First-principles data

Q: What does PBEsol give for Mg3P2 (Ia-3)?
A: The volume is 21.5 Å³/atom.
When it is measured, the volume is 21.65 Å³/atom (diffraction).

Q: What does PBE give for C₂GePb₃ (P3m1, trigonal)?
A: The density is 8.409 g/cm³, the mean distance to the nearest neighbour is 2.399 Å, the lattice constant a is 3.986 Å, the lattice constant c is 10.31 Å and the mean distance from the Pb site to its first shell of neighbours is 2.385 Å.

Task: estimate the PET-OMat-S (machine-learned potential) result for diamond-cubic Ge (Fd-3m).
Answer: volume 24.0 Å³/atom
In the lab, it shows a volume of 22.64 Å³/atom (298 K, diffraction).

Task: estimate the PET-OMat-S (machine-learned potential) result for Ga₂InO₆Sc (R3, rhombohedral).
Answer: volume 11.3 Å³/atom

Q: What does PBE+U give for KFeCrF6 (Imma)?
A: The energy of formation is -2.94 eV/atom.

Task: estimate the PBEsol result for AsGaP₂Se₆ (P2₁, monoclinic) ((100) biaxial strain, ε = +2%).
Answer: longest distance from Se to its first shell of neighbours 2.520 Å and strain normal to the (100) plane -0.702 %

Task: estimate the SevenNet-l3i5 (machine-learned potential) result for InO₇ScSi₂ (C2, monoclinic).
Answer: lowest optical phonon at the zone centre (negative if imaginary) 120.8 cm⁻¹

Task: estimate the r2SCAN result for O₈Sc₄Si (C2/m, monoclinic) (P = 1.5 GPa).
Answer: volume 11.3 Å³/atom

Q: What does SCAN give for orthorhombic bismuth selenide?
A: The mean electron mass is 0.27 m_e.
Experiment gives Bi2Se3 (trigonal, R-3m) an electron mass of 0.15 m_e (density-of-states).

Q: What does PBE give for C₂MgTl₂ (P3̄m1, trigonal)?
A: The density of states within about 0.2 eV of the Fermi level is 0.364 states/eV per atom.

Q: What does PET-MAD-S 1.6 (machine-learned potential) give for Hg8S2Se3Te3 (Pm) (remark: without LO-TO splitting)?
A: The top optical phonon is 235 cm-1.

Q: What does PBEsol give for AlP₃Sc₂ (P6̄m2, hexagonal) (P = 2.5 GPa)?
A: The computed band gap is 0.00 eV.

Q: What does LDA give for stannite Cu₂GeTe₄Zn (ε_[001] = +3%, uniaxial) (remark: without LO-TO splitting)?
A: The top optical phonon is 222 cm-1.

Task: estimate the r2SCAN result for cubic perovskite AlBiO₃ (P = 2.5 GPa).
Answer: mean electron mass 0.21 m_e

Task: estimate the PBEsol+D3(BJ) result for KLaZr2O6 (I-42m) (at 4.5 GPa).
Answer: computed smallest direct gap 3.934 eV

Q: What does PBEsol give for BGaN₄Sc₂ (P3m1, trigonal)?
A: The density is 4.106 g/cm³, the mean distance to the nearest neighbour is 1.853 Å, the lattice constant a is 3.188 Å, the lattice constant c is 10.41 Å and the mean distance from the Sc site to its 4 nearest neighbours is 2.039 Å.

Task: estimate the PBEsol result for Al₅Au₄Cu (P6̄m2, hexagonal).
Answer: density 10.27 g/cm³, mean distance to the nearest neighbour 2.646 Å, lattice constant a 3.025 Å, lattice constant c 20.12 Å and mean distance from the Au site to its 12 nearest neighbours 2.860 Å

Q: What does GFN1-xTB (tight binding) give for SnSi7 (Cm) (+3% uniaxial strain along [100]) (remark: doubtful: the gap is so narrow that the bands may be crossed or inverted)?
A: The computed band gap is 0.07 eV.

Q: What does PET-OMAD-S (machine-learned potential) give for CdCl₂ (cadmium chloride) (Pnnm, orthorhombic)?
A: The bulk modulus is 35 GPa.

Task: estimate the PBEsol result for Hf₂O₆Th (C2/m, monoclinic) (remark: doubtful: two programs disagree under PBEsol).
Answer: energy of formation -3.63 eV/atom

Q: What does PBEsol give for LaFeO3 (Imma)?
A: The volume is 11.2 Å³/atom.
Measurements on LaFeO3 (Pnma) find a volume of 12.14 Å³/atom (275 K, diffraction).

Task: estimate the MS2 result for rutile-type iron(II) fluoride (ε_[100] = +2%, uniaxial).
Answer: net moment 0.00 μB/atom
In experiments on FeF2 (amorphous), the saturation moment per atom is 1.3 μB (film, approximate; saturated at high field, below 21 K, magnetization).

Task: estimate the PET-OMat-S (machine-learned potential) result for Ba₂O₆TaTi (P4/mmm, tetragonal).
Answer: volume 13.7 Å³/atom

Q: What does PBE give for InLu₂N₄Sc (I4̄m2, tetragonal)?
A: The energy of formation is -1.46 eV/atom.

Q: What does r2SCAN give for NaMgF3 (Pnma)?
A: The lattice constant a is 5.483 Å, the lattice constant b is 7.622 Å, the lattice constant c is 5.319 Å, the density is 3.116 g/cm³, the mean distance to the nearest neighbour is 2.039 Å and the shortest distance from Mg to its first shell of neighbours is 1.979 Å.
When NaMgF3 (Pnma) is measured, a = 5.487, b = 7.664, c = 5.358 Å (275 K, diffraction, on the paper's own axes) and the density is 3.03 g/cm³ (neighborite).

Task: estimate the r2SCAN result for NbW₆ (Fmmm, orthorhombic) (ε_[001] = +1%, uniaxial).
Answer: density of states within about 0.2 eV of the Fermi level 0.384 states/eV per atom

Q: What does PBE0@PBE give for AlGa₂N₃ (Cc, monoclinic) ((001) biaxial strain, ε_∥ = -3%, ε_⊥ = 0)?
A: The computed band gap is 4.65 eV.
In the lab, AlGa2N3 (alloy, P63mc) shows a band gap of 4.09 eV (film, photoluminescence peak).

Task: estimate the PBEsol result for CSiO4 (F-43m) (remark: doubtful).
Answer: hole mass (harmonic mean over directions) 1.415 m_e

Task: estimate the LDA result for PbZn4SeTe4 (R3m) (on the lattice of PbCd4SeTe4) (remark: doubtful: the gap is so narrow that the bands may be crossed or inverted).
Answer: computed band gap 0.11 eV

Q: What does PBE give for WCrN2 (P3m1)?
A: The volume is 11.2 Å³/atom.

Task: estimate the HSE06@PBE result for B₇InN₈ (Cmm2, orthorhombic) (P = 8 GPa).
Answer: computed smallest direct gap 4.043 eV

Task: estimate the PBE+D3(BJ) result for ordered Sb₂Se₁.₅Te₁.₅ (P1̄, triclinic) ((001) biaxial strain, ε_∥ = +2%, ε_⊥ = 0) (remark: doubtful: it relaxed to a cell whose proportions differ from the given one's by over 8%).
Answer: energy relative to the unstrained cell 6.956 meV/atom and mean in-plane stress, positive in tension 1.893 GPa